Computed values

NiCu$_3$ [I4/mmm, tetragonal]
functional: r2SCAN meta-GGA
average volume per atom: 11.1 Å^3/atom

La$_2$OSe$_2$ [Cmc2$_1$, orthorhombic]
functional: SevenNet-l3i5 (machine-learned potential)
remark: doubtful: it relaxed to a cell whose proportions differ from the given one's by over 8%
average volume per atom: 25.4 Å^3/atom

Ca$_2$LaRh [Cmcm, orthorhombic]
functional: GGA-PBEsol
average volume per atom: 30.2 Å^3/atom

CoTeO3 [Pnma]
functional: HSE06 hybrid DFT
remark: not the ground state
average volume per atom: 12.1 Å^3/atom

Ba$_2$SrCaTe$_4$ [P2/m, monoclinic]
functional: GGA-PBEsol
average volume per atom: 37.7 Å^3/atom

Ni4GeSi3 [Pmn21]
functional: r2SCAN meta-GGA
average volume per atom: 12.2 Å^3/atom

Ag$_4$Ni$_5$ [C2/m, monoclinic]
functional: PET-OMat-S (machine-learned potential)
average volume per atom: 13.8 Å^3/atom

CaPdAuAg [I-4m2, tetragonal]
functional: GGA-PBEsol
average volume per atom: 18.1 Å^3/atom

Ti$_3$Sb [I4/mcm, tetragonal]
functional: PET-OMat-S (machine-learned potential)
average volume per atom: 18.5 Å^3/atom
measured: Ti3Sb (Pm-3n): volume 17.76 Å³/atom (diffraction)

Ti$_3$AlN [Cmcm, orthorhombic]
functional: r2SCAN+D3(BJ)
average volume per atom: 13.6 Å^3/atom

Mg$_4$Zn$_2$S$_4$TeSe [Cm, monoclinic]
functional: GGA-PBEsol
average volume per atom: 23.4 Å^3/atom

GaAl$_2$N$_2$P [P3m1, trigonal]
functional: r2SCAN meta-GGA
average volume per atom: 13.7 Å^3/atom

β-V$_2$O$_5$ [P2$_1$/m, monoclinic]
functional: PET-OMAD-S+D3(BJ) (machine-learned potential)
average volume per atom: 10.9 Å^3/atom
measured: V2O5 (Pmmn): volume 12.65 Å³/atom (diffraction)

Hf2ZrCrN4 [Pmmm]
functional: r2SCAN meta-GGA
average volume per atom: 11.2 Å^3/atom

Ag$_8$In$_2$Sn [C2/m, monoclinic]
functional: r2SCAN meta-GGA
average volume per atom: 18.7 Å^3/atom

Ba$_2$MgH$_6$ [Fm-3m, cubic]
functional: r2SCAN meta-GGA
average volume per atom: 14.7 Å^3/atom

Ta$_8$Cd$_2$C$_4$AsP [Imm2, orthorhombic]
functional: GGA-PBEsol
remark: doubtful: it relaxed to a cell whose proportions differ from the given one's by over 8%
average volume per atom: 14.5 Å^3/atom

ordered TiSi$_{1.25}$Ge$_{0.75}$ [Cm, monoclinic]
functional: r2SCAN meta-GGA
average volume per atom: 14.9 Å^3/atom

MgYPt$_2$ [Fm-3m, cubic]
functional: r2SCAN+SOC
average volume per atom: 18.6 Å^3/atom

Zr$_2$Rh$_3$Ni$_3$ [Pmmm, orthorhombic]
functional: GGA-PBEsol
average volume per atom: 13.8 Å^3/atom

HfCo$_2$BGe [I4mm, tetragonal]
functional: r2SCAN meta-GGA
average volume per atom: 12.0 Å^3/atom

ordered Sn$_{0.6}$Ge$_{0.4}$ [Imma, orthorhombic]
functional: PET-OMAD-S (machine-learned potential)
average volume per atom: 29.8 Å^3/atom

Ti4CoBi2 [I4/mcm]
functional: GGA-PBEsol
average volume per atom: 18.7 Å^3/atom

La$_4$Ni$_5$PtMn$_2$Si$_8$ [I-42m, tetragonal]
functional: HSE06 hybrid DFT
average volume per atom: 16.9 Å^3/atom